CsMg2Zn2As3 (space group P-4m2), neutral Cs interstitial, 32-atom cell by r2SCAN -> calculated largest gap near E$_F$ 0.842 eV, calculated energy of the lowest unoccupied state relative to the highest occupied state 0.000 eV
indium digermanate (In$_2$Ge$_2$O$_7$) (space group Fd$\bar{3}$m), H substitutional on O (HO) (4-fold site), 1 out of 28 by HSE06 -> calculated largest gap near E$_F$ 3.391 eV, calculated energy of the lowest unoccupied state relative to the highest occupied state 0.000 eV [experiment: undoped In2Ge2O7 (C2/m): band gap = 4.43 eV]
KH3O2 (space group P21/c) by RS-DDH -> calculated largest gap near E$_F$ 8.568 eV, calculated energy of the lowest unoccupied state relative to the highest occupied state 8.568 eV
mercury(II) selenide (HgSe), neutral Se vacancy (VSe) in a sheet, 32 atoms/cell by HSE06 -> calculated largest gap near E$_F$ 1.652 eV, calculated energy of the lowest unoccupied state relative to the highest occupied state 1.652 eV
S3 Se4 Sn4 Te1 (space group R3m) by PBEsol0+SOC -> calculated largest gap near E$_F$ 1.091 eV, calculated energy of the lowest unoccupied state relative to the highest occupied state 1.091 eV
chalcopyrite CdGeP2 (space group I-42d), Te substituting for P, 1 in 16 by PBEsol -> calculated largest gap near E$_F$ 0.629 eV, calculated energy of the lowest unoccupied state relative to the highest occupied state 0.000 eV [experiment: undoped CdGeP2 (chalcopyrite, I-42d): band gap = 1.72 eV (298 K, direct)]
Al2 Ga2 N3 P1 (space group Cmm2) by r2SCAN -> calculated largest gap near E$_F$ 0.450 eV, calculated energy of the lowest unoccupied state relative to the highest occupied state 0.450 eV
Ge5 Si7 (space group P$\bar{4}$m2), Sn substitutional on Si (SnSi) (site 1 of 4), 1 out of 28 by r²SCAN+rVV10 -> calculated largest gap near E$_F$ 0.500 eV, calculated energy of the lowest unoccupied state relative to the highest occupied state 0.500 eV
Ge1 Si5 (space group P$\bar{6}$m2), Ga substitutional on Si (GaSi) (site 2 of 5), 1 out of 40 by mBEEF (remark: doubtful: the moment doesn't fit the electron count, so bands are partly filled on this k-mesh) -> calculated largest gap near E$_F$ 0.453 eV, calculated energy of the lowest unoccupied state relative to the highest occupied state 0.000 eV
yttrium orthoniobate (YNbO$_4$) (space group P2/c), neutral O interstitial ($\mathrm{O_{i}}$), 24 atoms/cell by r²SCAN+rVV10 -> calculated largest gap near E$_F$ 3.751 eV, calculated energy of the lowest unoccupied state relative to the highest occupied state 3.751 eV [experiment: undoped YNbO4 (C2/c): band gap = 4.4 eV (transmittance)]
In2 Mg3 O8 Sn1 (space group Cm), neutral O vacancy (VO) (site 6 of 8), 28 atoms/cell by LDA -> calculated largest gap near E$_F$ 1.209 eV, calculated energy of the lowest unoccupied state relative to the highest occupied state 1.209 eV
Ba1 H6 Ir1 Na1 (space group F$\bar{4}$3m), neutral Na on the Ir site (NaIr), 72 atoms/cell by r²SCANh -> calculated largest gap near E$_F$ 2.962 eV, calculated energy of the lowest unoccupied state relative to the highest occupied state 0.696 eV, net magnetic moment of the simulation cell (spin only) 2 Bohr magnetons, largest local magnetic moment (spin contribution) 0.141 Bohr magnetons
Al1 Cu2 Ga1 Se4 (space group I$\bar{4}$2m), Zn substitutional on Al (ZnAl), 1 out of 5 by r²SCAN+D3(BJ)-ATM -> calculated largest gap near E$_F$ 0.750 eV, calculated energy of the lowest unoccupied state relative to the highest occupied state 0.000 eV [experiment: undoped CuAl0.5Ga0.5Se2 (alloy): band gap = 2.21 eV (single crystal, 10 K, from A exciton series, wavelength-modulated reflectivity)]
ilmenite nickel titanium trioxide (space group R$\bar{3}$) by DD-PBE0 (remark: not the ground state) -> calculated largest gap near E$_F$ 2.785 eV, calculated energy of the lowest unoccupied state relative to the highest occupied state 2.785 eV, largest local magnetic moment (spin contribution) 1.649 Bohr magnetons [experiment: ordered moment = 2.2 μB (trigonal, for Ni, 4.2 K)]
cadmium carbodiimide (CdCN$_2$) (space group R$\bar{3}$m), Pb substitutional on Cd (PbCd), 1 out of 13 by M08-SO -> calculated largest gap near E$_F$ 6.078 eV, calculated energy of the lowest unoccupied state relative to the highest occupied state 6.078 eV
Ge1 Mn1 Na2 O4 (space group Pc), Cu substitutional on Mn (CuMn), 1 out of 4 by HSE06 (remark: doubtful: the cell isn't fully relaxed) -> calculated largest gap near E$_F$ 2.356 eV, calculated energy of the lowest unoccupied state relative to the highest occupied state 2.356 eV, net magnetic moment of the simulation cell (spin only) 16 Bohr magnetons, largest local magnetic moment (spin contribution) 4.253 Bohr magnetons
S1 Te1 W1, atomically thin sheet by TM -> calculated largest gap near E$_F$ 1.216 eV, calculated energy of the lowest unoccupied state relative to the highest occupied state 1.216 eV
ferrous dititanate (FeTi$_2$O$_5$) (space group P$\bar{1}$), N substitutional on O (NO) (next to 2 Fe and 2 Ti), 1 out of 20 by r2SCAN -> calculated largest gap near E$_F$ 0.712 eV, calculated energy of the lowest unoccupied state relative to the highest occupied state 0.000 eV
strontium zincate (SrZnO$_2$) (space group P3$_1$21), neutral Sr vacancy (VSr), 36 atoms/cell by r2SCAN -> calculated largest gap near E$_F$ 2.697 eV, calculated energy of the lowest unoccupied state relative to the highest occupied state 0.000 eV [experiment: SrZnO2 (Pnma): band gap = 3.95 eV (nanostructure, optical absorption edge)]
Fr2 H4 Pt1 (space group I4/mmm), neutral Pt vacancy (VPt), 28 atoms/cell by HSE06 -> calculated largest gap near E$_F$ 1.586 eV, calculated energy of the lowest unoccupied state relative to the highest occupied state 1.567 eV
W2SSe3 (space group Imm2) by HSE06+D3(BJ) -> calculated largest gap near E$_F$ 1.471 eV, calculated energy of the lowest unoccupied state relative to the highest occupied state 1.471 eV
Cd3Hg3SeTe5 (space group Pmm2), neutral Se-on-Hg antisite (site 2 of 3), 24-atom cell by HSE06 -> calculated largest gap near E$_F$ 0.990 eV, calculated energy of the lowest unoccupied state relative to the highest occupied state 0.990 eV
CaLa2ZrO6 (space group R3), Hf substituting for La (site 2 of 2), 1 in 6 by PBEsol -> calculated largest gap near E$_F$ 3.603 eV, calculated energy of the lowest unoccupied state relative to the highest occupied state 0.246 eV
In1 Na5 S4 (space group P2$_1$/m), Sn substitutional on In (SnIn), 1 out of 4 by r2SCAN -> calculated largest gap near E$_F$ 1.657 eV, calculated energy of the lowest unoccupied state relative to the highest occupied state 0.297 eV
Cd2 Mg2 Se3 Te1 (space group C2), Cu substitutional on Cd (CuCd), 8.33% Cu substitution by RS-DDH -> calculated largest gap near E$_F$ 1.370 eV, net magnetic moment of the simulation cell (spin only) 1 Bohr magnetons, largest local magnetic moment (spin contribution) 0.360 Bohr magnetons
Bi2 Ge1 Te4 (space group R$\bar{3}$m), K substitutional on Bi (KBi), 1 out of 8 by rVV10 -> calculated largest gap near E$_F$ 0.705 eV, calculated energy of the lowest unoccupied state relative to the highest occupied state 0.000 eV [experiment: undoped Bi2 Ge1 Te4 (trigonal, R-3m): band gap = 0.19 eV]
CdMnBr4 (space group R-3m), Fe substituting for Mn, 1 in 4 by DD-RSH-CAM (remark: doubtful) -> calculated largest gap near E$_F$ 4.306 eV, calculated energy of the lowest unoccupied state relative to the highest occupied state 4.306 eV
Ag1 Cs1 Mg1 S2 (space group Cmme) by HSE06 -> calculated largest gap near E$_F$ 3.363 eV, calculated energy of the lowest unoccupied state relative to the highest occupied state 3.363 eV
Al6 As7 B1 (space group R3m), Pb substitutional on Al (PbAl) (site 2 of 6), 1 out of 24 by TASK (remark: doubtful: the moment doesn't fit the electron count, so bands are partly filled on this k-mesh) -> calculated largest gap near E$_F$ 0.517 eV, calculated energy of the lowest unoccupied state relative to the highest occupied state 0.000 eV
Ge1 La2 O9 Zr2 (space group C2/m), P substitutional on O (PO) (site 3 of 7), 1 out of 18 by PBEsol (remark: doubtful) -> calculated largest gap near E$_F$ 1.327 eV
palladous sulfate (PdSO$_4$) (space group C2/c), Te substitutional on S (TeS), 1 out of 8 by HSE06 -> calculated largest gap near E$_F$ 3.089 eV, calculated energy of the lowest unoccupied state relative to the highest occupied state 3.089 eV
Ac1 C1 F1 N2 (space group P2$_1$/m), neutral C interstitial ($\mathrm{C_{i}}$), 40 atoms/cell by PBEsol (remark: doubtful) -> calculated largest gap near E$_F$ 1.842 eV